## ordered Mg0.25Zn0.75O [Cm, no. 8]
r2SCAN+rVV10 results
lattice contribution to the thermal conductivity along a at 300 K (Boltzmann transport, r2SCAN functional): 26.47 W m-1 K-1
lattice thermal conductivity along the b axis at 300 K (BTE, r2SCAN): 31.41 W m-1 K-1
lattice thermal conductivity along the c axis at 300 K (BTE, r2SCAN): 25.63 W m-1 K-1
κ-weighted median phonon MFP (r2SCAN, BTE, 300 K): 99.0 nm
isotopically pure average lattice thermal conductivity at 300 K (r2SCAN, BTE): 30.21 W m-1 K-1
4-phonon to total scattering rate ratio for heat-carrying modes (phonon BTE, r2SCAN, 300 K): 8.8 %

## hafnium titanium indium carbide Hf3TiIn2C2 [P3m1, no. 156]
DFT (PBEsol) results
resistivity of a square wire of width 8 nm at 300 K: 17.6 μΩ cm

## CuSi2P3 [Cc, no. 9], (13-3) surface
r2SCAN meta-GGA results
surface energy: 0.97 J m-2

## scandium rhodium silicide Sc3Rh5Si2 [P4/mbm, no. 127]
r2SCAN meta-GGA results
ρ: 7.52 g/cm^3
E_hull (compound itself excluded from the hull): 3 meV per atom
atomisation energy per atom: 5.93 eV/atom
density of states at the Fermi energy: 0.26 per eV per atom

## Ge2AsTe6 [C2/c, no. 15]
r2SCAN+rVV10 results
mean atomic volume: 28.4 Å³/atom

## barium tungsten oxide BaW2O6 [Cmcm, no. 63], temperature: 300
r2SCAN meta-GGA results
4-phonon to total scattering rate ratio for heat-carrying modes (phonon BTE, r2SCAN, 300 K): 4.3 %
κ-weighted median phonon MFP (r2SCAN, BTE, 300 K): 19.4 nm

## intermetallic Co3Pd4 [C2/m, no. 12]
DFT (PBEsol) results
largest local moment: 2.00 μ_B
Js: 0.90 T
absolute spin polarisation at the Fermi level: 74 %
energy gain of the FM state over the most stable alternative spin configuration: 124 meV per magnetic atom

## intermetallic MnPt7 [Fm-3m, no. 225]
r2SCAN, with independent particles results
k (film, λ = 365 nm): 3.11
film RI at 365 nm: 1.80

## indium aluminum arsenide In2AlAs3 [I-4m2, no. 119]
r2SCAN+rVV10 with the gap of HSE06, with independent particles results
k (film, λ = 193 nm): 2.67
film RI at 193 nm: 1.47

## tetragonal Mn2B [I4/mcm, no. 140], (312) surface
r2SCAN meta-GGA results
surface energy: 2.61 J m-2

## potassium barium tantalum oxide KBaTa2O6 [Fm-3m, no. 225]
r2SCAN meta-GGA results
transport spin polarisation Pt (negative for minority spin): 0.00 %
min. plasma freq. over all directions: 3.97 eV
maximum plasma frequency over all directions: 3.97 eV
resistivity–mean free path product: 20.9 10⁻¹⁶ Ω m²
resistivity–mean free path product along the most favorable axis: 20.9 10⁻¹⁶ Ω m²
highest ρλ among the transport axes: 20.9 10⁻¹⁶ Ω m²

## scandium vanadium oxide ScVO3 [Ibca, no. 73]
r2SCAN meta-GGA results
bulk modulus: 197 GPa

## CaCrO4 [I41/amd], (110) surface, no spin
r2SCAN meta-GGA results
surface energy: 0.54 J m-2

## Hf2ZrSi2 [Cmmm]
r2SCAN meta-GGA results
formation energy: -0.88 eV/atom

## silver indium telluride AgIn5Te8 [P-42m, no. 111]
r2SCAN meta-GGA results
formation energy: -0.43 eV/atom
experimental value: formation enthalpy = -507 kJ/mol (at 298 K, by electromotive force measurements)

## Li2MnSiS4 [I-4, no. 82]
HSE06 hybrid DFT results
calculated direct band gap: 4.05 eV